| Crystal | Space group | Case | Method | Remark | E_form [eV per atom] | experiment |
|---|---|---|---|---|---|---|
| AgLi2AsS4 | No. 121 | - | DFT-PBEsol | - | -0.58 | - |
| Nb2MoWSe8 | Pm | - | PET-MAD-S 1.6 (machine-learned potential) | doubtful: it includes the strain energy of another functional's geometry | -0.82 | - |
| BeCd3Te4 | I-42m | - | MACE-MPA-0 (machine-learned potential) | - | -0.44 | - |
| PtSi | I4/mcm | - | DFT-PBEsol | - | -0.59 | PtSi (Pnma): formation enthalpy = -120 kJ/mol (298.15 K) |
| WRbCl6 | No. 166 | - | r²SCAN+SOC | doubtful: it includes the strain energy of another functional's geometry | -1.37 | - |
| ZnNiPdSr | No. 160 | - | DFT-PBEsol | - | -0.34 | - |
| Zr2PbSrSe6 | No. 31 | - | SevenNet-l3i5 (machine-learned potential) | - | -1.29 | - |
| BaPbSrCaTe4 | P2/m | - | rev-vdW-DF2 | doubtful: it includes the strain energy of another functional's geometry | -1.39 | - |
| ordered Cd0.8Zn0.2Se0.4Te0.6 | No. 44 | - | r²SCAN+SOC | doubtful: it includes the strain energy of another functional's geometry | -0.63 | - |
| SnPt3S4Se4 | P-3m1 | - | rVV10 | - | -0.37 | - |
| Ni2VTe3 | No. 11 | freestanding sheet, number of layers: 1 | rVV10 | - | -0.14 | - |
| Al4CdSb4S | No. 160 | - | DFT-PBEsol | doubtful: it relaxed to a cell whose proportions differ from the given one's by over 8% | -0.23 | - |